compound, symmetry, case, experiment, theory, remark, result
Ba2CoKN, P4/mmm, -, -, DFT-HSE06, -, computed band-gap energy 0.0 eV
CoPtZrSi2, F222, -, -, PET-OMat-S (machine-learned potential), -, lowest zone-center optical phonon frequency (negative if imaginary) 71.90 cm^-1
Ta2W3Co4, P-3m1, -, -, DFT-HSE06, -, magnetic moment per atom 0.9 μB/atom
CrRu2ZnN, P4/mmm, -, -, DFT-r2SCAN, -, lowest zone-center optical phonon frequency (negative if imaginary) 37.56 cm^-1
Pd2Se3, R-3m, at 2 GPa, -, HSEsol, -, density of states N(E) averaged over approximately E_F ± 0.2 eV 0.426 states/eV per atom
CB4Cl6O, R3m, -, "volume 22.69 Å³/atom (292 K, diffraction)", optB88-vdW, -, average volume per atom 20 Å3/atom
Ce2Pt4ZnSn3, P-4m2, -, -, DFT-HSE06, -, magnetic moment per atom 0.2 μB/atom
intermetallic VFe2Ni5, I4/mmm, -, -, DFT-r2SCAN, doubtful; without LO-TO splitting, highest optical phonon frequency at Γ 311 cm^-1
Ir3Al, I4/mcm, +1% biaxial strain in the (001) plane, -, DFT-r2SCAN, -, a-axis length 5.298 Å; c lattice constant 8.107 Å; mass density 17.62 g/cc; mean nearest-neighbour distance 2.539 Å; shortest Ir–neighbor distance in the first coordination shell 2.502 Å; maximum distance from Ir to its first-shell neighbors 3.050 Å
CaCoF6, R-3m, -, -, HISS, "doubtful: the run may have ended in a false, metastable or unconverged electronic or spin state", magnetic moment per atom 0.4 μB/atom
intermetallic CaPdCuGa2, I-4m2, at 10 GPa, -, vdW-DF3-opt1, -, density of states N(E) averaged over approximately E_F ± 0.2 eV 0.490 states/eV per atom
Cd5OTe4, I-4m2, at 1 GPa, -, AK13, -, computed direct band gap 1.534 eV